{"formula": "tetragonal zirconium titanate", "sg": "P-4m2, no. 115", "xc": "LDA", "lattice parameter a [Å]": 3.452, "cell parameter along the c axis [Å]": 5.072, "D_calc [g/cm³]": 5.580, "nearest-neighbor distance averaged over all atoms [Å]": 1.974, "measured": "ZrTiO4 (orthorhombic, Pbcn): density = 5.15 g/cm³ (theoretical density from unit cell)"}
{"formula": "half-Heusler ScNiSb", "xc": "LDA", "lattice parameter a [Å]": 5.981, "D_calc [g/cm³]": 6.998, "nearest-neighbor distance averaged over all atoms [Å]": 2.590, "measured": "a = 6.065 Å (MgAgAs type (half-Heusler))"}
{"formula": "trigonal SnC2Si9", "sg": "P3, no. 143", "case": "(0001) in-plane biaxial strain of -1%", "xc": "PBE", "lattice parameter a [Å]": 6.265, "cell parameter along the c axis [Å]": 6.073, "D_calc [g/cm³]": 3.182, "nearest-neighbor distance averaged over all atoms [Å]": 2.009, "min. Si–1NN distance [Å]": 1.896, "longest Si–X distance (X = first-shell neighbor) [Å]": 2.381}
{"formula": "Ge5Si9", "sg": "Imm2", "xc": "PBEsol", "lattice parameter a [Å]": 3.898, "b [Å]": 3.900, "cell parameter along the c axis [Å]": 38.58, "D_calc [g/cm³]": 3.488, "nearest-neighbor distance averaged over all atoms [Å]": 2.380}
{"formula": "chalcopyrite InGaP2", "case": "(001) in-plane biaxial strain of +3%", "xc": "PBEsol", "lattice parameter a [Å]": 5.837, "cell parameter along the c axis [Å]": 10.89, "D_calc [g/cm³]": 4.414, "nearest-neighbor distance averaged over all atoms [Å]": 2.430, "min. Ga–1NN distance [Å]": 2.384, "longest Ga–X distance (X = first-shell neighbor) [Å]": 2.384}
{"formula": "rutile-type ruthenium dioxide", "case": "(001) in-plane biaxial strain of +1%", "xc": "PBEsol", "lattice parameter a [Å]": 4.511, "cell parameter along the c axis [Å]": 3.071, "D_calc [g/cm³]": 7.073, "nearest-neighbor distance averaged over all atoms [Å]": 1.946, "min. Ru–1NN distance [Å]": 1.946, "longest Ru–X distance (X = first-shell neighbor) [Å]": 1.976, "measured": "unstrained RuO2 (rutile, P42/mnm): a = 4.492, c = 3.106 Å (295 K); unstrained RuO2 (tetragonal, P42/mnm): density = 6970 kg/m³ (298 K)"}
{"formula": "cubic Mg-Nb compound MgNb3", "sg": "Pm-3n, no. 223", "xc": "PBEsol", "lattice parameter a [Å]": 5.226, "D_calc [g/cm³]": 7.051, "nearest-neighbor distance averaged over all atoms [Å]": 2.690, "minimum nearest-neighbour distance for Nb [Å]": 2.613}
{"formula": "corundum-type titanium(III) oxide", "sg": "R-3c, no. 167", "xc": "PBE", "lattice parameter a [Å]": 5.103, "cell parameter along the c axis [Å]": 14.02, "D_calc [g/cm³]": 4.530, "nearest-neighbor distance averaged over all atoms [Å]": 2.022, "min. O–1NN distance [Å]": 2.022, "longest O–X distance (X = first-shell neighbor) [Å]": 2.079, "measured": "a = 5.155, c = 13.61 Å (corundum), density = 4.6 g/cm³ (trigonal)"}